Calculated properties

O substituting for N (site 4 of 8) in SnSi5N8 [Pm] (6.25% O) was studied in r2SCAN, where its lattice parameter along the a axis equals 7.852 angstrom, its length of lattice vector b equals 2.974 angstrom, its c lattice constant equals 7.917 angstrom, its average nearest-neighbor distance at the 2-coordinate dopant site equals 1.681 angstrom and its per-atom volume change ΔV/V_0 equals 1.656 %.

rhombohedral CdZn4S5 [R3m] was studied in PBEsol, where its lattice parameter along the a axis equals 3.842 angstrom, its c lattice constant equals 47.58 angstrom, its mass per unit volume equals 4.377 g/cc, its average distance from each atom to its closest neighbor equals 2.336 angstrom and its shortest interatomic distance d_min equals 2.312 angstrom.

cubic VNiSi [F-43m] was studied in PBE, where its lattice parameter along the a axis equals 5.482 angstrom.

Germanium-site tin (site 5 of 9) in trigonal Ge3Si [P3m1] (1 in 27) was studied in PBEsol, where its lattice parameter along the a axis equals 3.975 angstrom, its c lattice constant equals 19.68 angstrom, its average nearest-neighbor distance at the 4-coordinate dopant site equals 2.573 angstrom and its per-atom volume change ΔV/V_0 equals 1.307 %.

Within PBEsol, monoclinic CoNiCu [C2/m] is found to have a lattice parameter along the a axis of 12.85 angstrom, a length of lattice vector b of 2.450 angstrom, a c lattice constant of 4.302 angstrom, a mass per unit volume of 9.386 g/cc, an average distance from each atom to its closest neighbor of 2.405 angstrom and an angle β between the conventional lattice vectors a and c of 108.8 °.

orthorhombic Pt2GeSi [Pmn2_1] was studied in PBE, where its lattice parameter along the a axis equals 3.655 angstrom, its length of lattice vector b equals 5.804 angstrom, its c lattice constant equals 6.078 angstrom, its mass per unit volume equals 12.64 g/cc, its average distance from each atom to its closest neighbor equals 2.479 angstrom and its shortest interatomic distance d_min equals 2.437 angstrom.

Within PBE+D3(BJ), W2MoS6 [Cm] is found to have a lattice parameter along the a axis of 16.40 angstrom, a length of lattice vector b of 3.156 angstrom, a c lattice constant of 6.289 angstrom, a mass per unit volume of 6.994 g/cc, an average distance from each atom to its closest neighbor of 2.403 angstrom and an angle β between the conventional lattice vectors a and c of 106.8 °.

Within PBE+D3(BJ), trigonal TaWS2Se2 [P3m1] is found to have a lattice parameter along the a axis of 3.290 angstrom and a c lattice constant of 12.35 angstrom.

Gallium-site lead (next to 2 P and 2 Sb) in orthorhombic Ga3PAsSb [Imm2] (16.7% Pb) was studied in PBEsol, where its lattice parameter along the a axis equals 4.077 angstrom, its length of lattice vector b equals 4.249 angstrom, its c lattice constant equals 17.43 angstrom, its average nearest-neighbor distance at the 4-coordinate dopant site equals 2.787 angstrom and its per-atom volume change ΔV/V_0 equals 6.612 %.

Within PBEsol, niobium-site tungsten in orthorhombic perovskite potassium niobate (under -1% of biaxial strain in the (100) plane, 16.7% W) is found to have a lattice parameter along the a axis of 3.973 angstrom, a length of lattice vector b of 5.625 angstrom, a c lattice constant of 5.641 angstrom, an average nearest-neighbor distance at the 6-coordinate dopant site of 1.944 angstrom and a per-atom volume change ΔV/V_0 of -0.221 %.

Antimony-site germanium (next to 2 Se and 4 Te) in triclinic Sb4SeTe5 [P-1] (1 in 12) was studied in r2SCAN, where its lattice parameter along the a axis equals 4.222 angstrom, its length of lattice vector b equals 7.319 angstrom, its c lattice constant equals 10.85 angstrom, its average nearest-neighbor distance at the 6-coordinate dopant site equals 2.996 angstrom and its per-atom volume change ΔV/V_0 equals -2.206 %.

Within PBEsol, gallium-site tin (site 2 of 4) in monoclinic Ga6P5N [Cm] (1 in 18) is found to have a lattice parameter along the a axis of 6.459 angstrom, a length of lattice vector b of 11.21 angstrom, a c lattice constant of 6.544 angstrom, a mean shortest interatomic distance from the doping site of 2.258 angstrom and a per-atom volume change ΔV/V_0 of 1.479 %.

Within PBE, trigonal CaMg2As2 [P-3m1] is found to have a lattice parameter along the a axis of 4.378 angstrom and a c lattice constant of 7.146 angstrom. In the lab, it shows a = 4.34, c = 7.13 Å (CaAl2Si2 type, trigonal, literature diffraction).

Within rVV10, trigonal GST-147 is found to have a lattice parameter along the a axis of 4.378 angstrom and a c lattice constant of 23.95 angstrom. As measured, it has a = 4.21, c = 23.65 Å (hexagonal).

Titanium-site vanadium (site 3 of 4) in rhombohedral Ti4NbAl2C3 [R3m] (25% V) was studied in PBEsol, where its lattice parameter along the a axis equals 3.026 angstrom, its c lattice constant equals 47.87 angstrom, its average nearest-neighbor distance at the 3-coordinate dopant site equals 2.038 angstrom and its per-atom volume change ΔV/V_0 equals -3.093 %.

Within r2SCAN, rhombohedral Ti8C5 [R-3m] is found to have a lattice parameter along the a axis of 6.127 angstrom and a c lattice constant of 14.87 angstrom. Experiment gives it a = 6.115, c = 14.9 Å (trigonal ordered).

Within r2SCAN+rVV10, molybdenum-site iron (site 1 of 2) in trigonal Mo2V2SeTe7 [P3m1] (25% Fe) is found to have a lattice parameter along the a axis of 3.555 angstrom, a c lattice constant of 27.43 angstrom, an average nearest-neighbor distance at the 6-coordinate dopant site of 2.614 angstrom and a per-atom volume change ΔV/V_0 of -0.555 %.

Gallium-site silicon (site 1 of 5) in monoclinic Ga5N2PAs2 [Cm] (10% Si) was studied in PBE, where its lattice parameter along the a axis equals 18.99 angstrom, its length of lattice vector b equals 3.731 angstrom, its c lattice constant equals 5.177 angstrom, its mean shortest interatomic distance from the doping site equals 1.779 angstrom and its per-atom volume change ΔV/V_0 equals -0.297 %.

Within PBE, monoclinic Ga2PSb [C2] is found to have a lattice parameter along the a axis of 5.853 angstrom, a length of lattice vector b of 5.840 angstrom, a c lattice constant of 5.894 angstrom, a mass per unit volume of 4.816 g/cc, an average distance from each atom to its closest neighbor of 2.496 angstrom and an average distance between Sb and its 4 nearest neighbours of 2.632 angstrom.

Copper-site gold (9-fold site) in tetragonal dicopper antimonide [P4/nmm] (1 in 16) was studied in PBEsol, where its lattice parameter along the a axis equals 3.988 angstrom, its c lattice constant equals 6.067 angstrom, its average nearest-neighbor distance at the 9-coordinate dopant site equals 2.762 angstrom and its per-atom volume change ΔV/V_0 equals 2.252 %.

Silicon-site arsenic (next to 4 Hf and 4 Si) in monoclinic hafnium disilicide [C2/c] (1 in 20) was studied in PBEsol, where its lattice parameter along the a axis equals 3.667 angstrom, its length of lattice vector b equals 14.38 angstrom, its c lattice constant equals 3.642 angstrom, its average nearest-neighbor distance at the 8-coordinate dopant site equals 2.713 angstrom and its per-atom volume change ΔV/V_0 equals 0.691 %.

rhombohedral GaAl4N5 [R3m] was studied in PBE, where its lattice parameter along the a axis equals 3.133 angstrom and its c lattice constant equals 38.38 angstrom.

Cadmium-site aluminum (site 1 of 5) in monoclinic Cd5ZnSSe5 [Pm] (10% Al) was studied in PBE, where its lattice parameter along the a axis equals 7.431 angstrom, its length of lattice vector b equals 4.268 angstrom, its c lattice constant equals 10.54 angstrom, its average nearest-neighbor distance at the 4-coordinate dopant site equals 2.465 angstrom and its per-atom volume change ΔV/V_0 equals -0.648 %.

Within PBEsol, rhombohedral InCu3O2 [R-3m] is found to have a lattice parameter along the a axis of 5.733 angstrom, a c lattice constant of 9.731 angstrom, a mass per unit volume of 6.070 g/cc, an average distance from each atom to its closest neighbor of 1.936 angstrom and a shortest interatomic distance d_min of 1.832 angstrom.

trigonal Cu2InScO4 [P-3m1] was studied in PBEsol, where its lattice parameter along the a axis equals 3.256 angstrom and its c lattice constant equals 11.44 angstrom.

Within PBE, a (0001)-oriented slab of Pt2Rh (about 14 Å thick ({111} on the underlying cubic axes)) is found to have a lattice parameter along the a axis of 2.778 angstrom, an average distance from each atom to its closest neighbor of 2.740 angstrom and a vertical distance between the top and bottom atoms of 11.24 angstrom.

Within PBE, yttrium-site zirconium in monoclinic LaYTa2O8 [C2] (1 in 4) is found to have a lattice parameter along the a axis of 7.118 angstrom, a length of lattice vector b of 11.26 angstrom, a c lattice constant of 5.135 angstrom, an average nearest-neighbor distance at the 8-coordinate dopant site of 2.330 angstrom and a per-atom volume change ΔV/V_0 of -1.138 %.

A (110)-oriented slab of copper (about 11 Å thick) was studied in PBEsol, where its lattice parameter along the a axis equals 2.519 angstrom, its length of lattice vector b equals 3.562 angstrom, its average distance from each atom to its closest neighbor equals 2.468 angstrom and its vertical distance between the top and bottom atoms equals 9.883 angstrom.

hexagonal Si3As3N [P6_3/m] was studied in r2SCAN, where its lattice parameter along the a axis equals 9.255 angstrom, its c lattice constant equals 3.830 angstrom, its mass per unit volume equals 3.776 g/cc, its average distance from each atom to its closest neighbor equals 2.010 angstrom and its shortest interatomic distance d_min equals 1.748 angstrom.

Tin-site aluminum (4-fold site) in trigonal SnSi2CGe2 [P3m1] (1 in 6) was studied in PBE, where its lattice parameter along the a axis equals 3.775 angstrom, its c lattice constant equals 19.20 angstrom, its mean shortest interatomic distance from the doping site equals 1.958 angstrom and its per-atom volume change ΔV/V_0 equals -2.015 %.

Oxygen-site chlorine (next to 1 Zr) in tetragonal PZT 50/50 [P4mm] (1 in 18) was studied in PBEsol, where its lattice parameter along the a axis equals 5.614 angstrom, its c lattice constant equals 4.629 angstrom, its mean shortest interatomic distance from the doping site equals 2.526 angstrom and its per-atom volume change ΔV/V_0 equals 7.773 %.

Within PBE+D3(BJ), Al substituting for W (site 1 of 3) in TaW3S4Se4 [P3m1] (1 in 9) is found to have a lattice parameter along the a axis of 3.267 angstrom, a c lattice constant of 24.81 angstrom, an average nearest-neighbor distance at the 6-coordinate dopant site of 2.560 angstrom and a per-atom volume change ΔV/V_0 of 0.884 %.